First-principles data

PBEsol predicts that a Sc2InN3(001) slab (Immm) (14.4-Å-thick slab) has an electron affinity χ of 3.4 eV.
PBE predicts that Co2Ni3Cu2 (R3m) has a magnetization M of 0.7 μB per atom.
PBE+D3(BJ) gives NaLiNb2O6 (R3) (remark: doubtful: it includes the strain energy of another functional's geometry) a mixing enthalpy with respect to R3c LiNbO3 and R3c NaNbO3 of 18.33 meV/atom.
PBE predicts that the (001) surface of Nb3N5 (Cmcm) (10.3 Å film) has an electron affinity χ of 3.8 eV.
PBE predicts that a neutral molybdenum vacancy defect in γ-molybdenum monocarbide (P-6m2) (36-atom simulation cell, Mo-rich chemical potentials) has an energy of formation of 5.9 eV.
PET-OMAD-S (machine-learned potential) gives quartz-type germanium(IV) oxide a V/N of 14 Å³ per atom. When it is measured, the volume is 13.54 Å³/atom (298 K, diffraction).
PBEsol gives a (100) film of Y2AlSnGe2 (film thickness ~10 Å, plane indexed on the ordered lattice) a computed bandgap of 0.0 eV.
PBE+D3(BJ) gives a cadmium atom occupying a thallium lattice site in a sheet of TlGaSSe (11.1% Cd doping) (remark: doubtful) a workfunction of 5.3 eV.
LAK predicts that the (001) surface of rock-salt LiCl (Fm-3m) (10.2 Å film) has an E_vac − E_VBM of 7.6 eV.
r2SCAN predicts that a sheet of aluminum chloride oxide (Pmmn) (thickness of 3 layers) has an electron affinity χ of 1.6 eV.
MACE-MPA-0 (machine-learned potential) predicts that an antimony atom occupying a germanium lattice site in ordered Ge0.5Si0.5O2 (P-421m) (1 out of 4) has a substitution energy E_sub of 2.1 eV.
PBEsol gives a (100) film of HgIn2 (about 9 Å thick) (remark: doubtful) an average DOS within approximately ±0.2 eV of the Fermi level of 0.433 states/eV per atom.
HSE06@PBE predicts that the (100) surface of Al3PAs2 (I-4m2) (8.0 Å film) has an E_vac − E_VBM of 5.9 eV.
vdW-DF-cx gives a tetragonal zirconium(IV) oxide(100) slab (9.1-Å-thick slab) an electron affinity χ of 2.3 eV. Experiment gives ZrO2 (phase not stated) an electron affinity of 2.07 eV.
HSE06@PBE predicts that a LaSO(110) slab (Cmce) (10.7-Å-thick slab) has a computed bandgap of 2.9 eV. In the lab, LaSO (Cmce) shows an optical gap of 2.56 eV (the onset of absorption within the sulphur pairs, at an unstated temperature, by diffuse reflectance, on a powder).
PBEsol predicts that a tellurium-I(0001) slab (5.9-Å-thick slab) (remark: doubtful) has a computed direct gap Eg,dir of 0.916 eV. As measured, bulk Te (hexagonal, P3121) has a band gap of 0.32 eV (electrical conductivity).
LDA gives a neutral antimony vacancy defect in InGa2As2Sb (P3m1) (24-atom supercell, elemental reference states) an energy of formation of 2.6 eV.
HSE06@PBE gives Cd3S2Se (P3m1) a computed largest gap near EF of 1.591 eV and a computed ε(lowest unoccupied) − ε(highest occupied) of 1.591 eV.
vdW-DF-cx predicts that Hf4TaS6Te4 (P-3m1) has an average DOS within approximately ±0.4 eV of the Fermi level of 0.358 states/eV per atom.
SevenNet-l3i5 (machine-learned potential) gives Mg3STe2 (P3m1) an E_f of -1.0 eV per atom.
PBE+D3(BJ) predicts that a sheet of ZnPTe3 (C2/m) (thickness of 2 layers) has an electron affinity χ of 4.4 eV.
PBEsol predicts that the (100) surface of NaScZn4N4 (P2/m) (5.8 Å film) has a γ_surf of 0.8 J/m2.
PET-MAD-S 1.6+D3(BJ) (machine-learned potential) gives a sheet of Hf2ZrSe6 (C2/m) (1 layer thick) an E_f of -1.5 eV per atom.
PET-MAD-S 1.6 (machine-learned potential) predicts that Hf5TiN6 (P4/mmm) has a compression modulus of 230 GPa.